DFT results

DFT (PBEsol) gives rock salt AgCl (Fm-3m) (+0.5% (001) biaxial strain) an electron effective mass of 0.25 electron masses. When unstrained AgCl (Fm-3m) is measured, the electron mass is 0.302 m_e. DFT-LDA predicts that ZnCdSSe (R3m) has an electron effective mass of 0.10 electron masses.